Simulation summary

Al12P6As3BiSb2 (P1) by PBEsol (remark: doubtful) => mean electron mass 0.32 electron masses
ordered Mg$_{0.5}$Cd$_{0.5}$S$_{0.5}$Se$_{0.5}$ (P3m1, #156), -2.4% biaxial strain in (10-10), no Poisson relaxation by HSE06@PBE => calculated smallest direct gap 2.312 eV
Pb$_2$TiSnO$_6$ (P4mm, #99) by HSE06 => calculated band gap 2.92 eV
ordered SnS$_{0.25}$Se$_{0.75}$ (Pm, #6) by LDA => volume 24.6 Å³ per atom
RuTiO$_4$ (Cmmm, #65) by PBE (remark: without LO-TO splitting) => top optical phonon 732 cm⁻¹
HfZr3Se8 (P4/mmm) by PBE (remark: doubtful) => density of states within about 0.4 eV of the Fermi level 0.416 states/eV per atom
AgCu$_2$Sn (F-43m, #216) by SevenNet-0 (machine-learned potential) => lowest optical phonon at the zone centre (negative if imaginary) 87.16 cm⁻¹
rock-salt TiN by PBE+D2 => density of states within about 0.2 eV of the Fermi level 0.420 states/eV per atom, mean Fermi velocity 7.088 10⁵ m/s
GaN (P63/mmc) by PBE => volume 10.0 Å³ per atom [lab value: GaN (P63mc): volume 11.52 Å³/atom (diffraction)]
ordered In$_{0.5}$Ga$_{0.5}$P$_{0.5}$As$_{0.5}$ (Cm, #8), ε$_{biax}$ = -1.5% in the (001) plane by HSE06@PBE => calculated band gap 0.84 eV
Cd3Zn3S5Se (P3m1) by PET-OMat-S (machine-learned potential) => energy of formation -0.69 eV per atom
ThB$_{12}$ (Fm-3m, #225) by PBEsol => lowest optical phonon at the zone centre (negative if imaginary) 252.5 cm⁻¹